Simulation summary

compound, space group, case, theory, remark, volume per atom [Å³ per atom], expt.
SrCd2F6, "P-31m, trigonal", -, optB88-vdW, -, 16.8, -
IrRu3, "Cmmm, orthorhombic", -, HSE06, -, 13.4, -
rhombohedral barium bismuth oxide, -, +1.6% [0001] uniaxial strain, r2SCAN, -, 16.7, unstrained BaBiO3 (R-3): volume = 16.52 Å³/atom (diffraction)
Ga3AlPAs3, Pmm2, -, PET-OMAD-S (machine-learned potential), -, 22.1, -
CoRu3, "P4/mmm, tetragonal", -, PBEsol, -, 12.6, -
WRuNi2, "P4/mmm, tetragonal", -, PBEsol, -, 12.4, -
Sc3GaAl2N6, "P-3m1, trigonal", -, PBEsol, -, 9.9, -
NbW2C2N, "Amm2, orthorhombic", -, r2SCAN, -, 10.6, -
TiRh2Ga, "I4/mmm, tetragonal", -, HSE06, -, 13.9, -
Ti2TaMo3, "Cmmm, orthorhombic", -1% [100] uniaxial strain, PBEsol, -, 15.7, -
ordered Cd0.5Zn0.5S, "P-4m2, tetragonal", -, PBEsol, -, 21.8, -
BaCdCu2Zn, "F222, orthorhombic", -, BEEF-vdW, -, 23.4, -
Fe6InSi, P4/mmm, -, r2SCAN, doubtful: it relaxed to a cell whose proportions differ from the given one's by over 8%, 12.7, -
HfZrO4, I41/a, -, PBEsol, -, 11.0, -
Zr8CuRuRh2, "I4/mmm, tetragonal", -, HSE06, -, 19.1, -
BeMg3Te4, "Cm, monoclinic", -, AM05, -, 30.6, -
HfSnSi2CGe3, "Cm, monoclinic", -, r²SCAN+SOC, -, 20.1, -
ordered LiBr0.25Cl0.75, "Amm2, orthorhombic", -, PBEsol, -, 22.1, -
Ba4Sr2ZrO8, "I4/mmm, tetragonal", -, r2SCAN, -, 19.8, -
Ti4Ga3Hg, I4/mmm, -, r2SCAN, -, 16.2, -
Fe4Pd6ZnAg, "I4/mmm, tetragonal", -, SevenNet-0 (machine-learned potential), -, 14.5, -
cubic barium titanium oxide, -, -, HISS, -, 12.4, "volume = 13.14 Å³/atom (298 K, diffraction)"
TiAu2Zn, "Fm-3m, cubic", -, r²SCAN-L, -, 16.5, -
Ba2PtSe, "P4/mmm, tetragonal", -, TM, -, 34.0, -